ordered Hf0.5Zr0.5O2 [I41md] by SCAN+rVV10 → theoretical maximum bandgap in the neighbourhood of the Fermi energy 4.800 eV, theoretical energy separation between the highest filled and lowest empty states 4.800 eV
Zr2Sn3Se10 [C2/m], Va_Sn⁰ (site 2 of 2), supercell size: 30 atoms by PBEsol0 (remark: doubtful: the cell, or its vacuum, may be too small for this result) → theoretical maximum bandgap in the neighbourhood of the Fermi energy 1.965 eV, theoretical energy separation between the highest filled and lowest empty states 1.965 eV
Ba3SiO5 [I4/mcm] by HSE06 hybrid DFT → theoretical maximum bandgap in the neighbourhood of the Fermi energy 5.044 eV, theoretical energy separation between the highest filled and lowest empty states 5.044 eV
K2NaSbCl6 [R3], Cl_i⁰, supercell size: 30 atoms by RS-DDH → theoretical maximum bandgap in the neighbourhood of the Fermi energy 2.978 eV, theoretical energy separation between the highest filled and lowest empty states 2.182 eV, total magnetization of the cell 1 μ_B, highest spin magnetic moment among all atomic sites 0.218 μ_B
ordered Ga0.6Al0.4P [C2], Sb_P (site 3 of 3), 1 out of 15 by PBE0-1/3 → theoretical maximum bandgap in the neighbourhood of the Fermi energy 3.273 eV, theoretical energy separation between the highest filled and lowest empty states 3.273 eV
ε-InSe, Al_In (site 2 of 2), 1 out of 16 by DFT-LDA → theoretical maximum bandgap in the neighbourhood of the Fermi energy 0.283 eV, theoretical energy separation between the highest filled and lowest empty states 0.283 eV [experiment: undoped InSe (P-6m2): band gap = 1.31 eV (4 K, near-band-edge photoluminescence peak)]
InAlN2 [Pm] by GGA-PBEsol → theoretical maximum bandgap in the neighbourhood of the Fermi energy 1.069 eV, theoretical energy separation between the highest filled and lowest empty states 1.069 eV [experiment: Al0.5In0.5N (alloy, wurtzite, P63mc): optical gap = 2.56 eV (film, sputtered on sapphire, degenerate n-type 10^20-10^21 cm-3, Burstein-Moss shifted)]
HfTi3Si2C6 [P3m1] by r2SCAN meta-GGA → theoretical maximum bandgap in the neighbourhood of the Fermi energy 1.062 eV, theoretical energy separation between the highest filled and lowest empty states 1.062 eV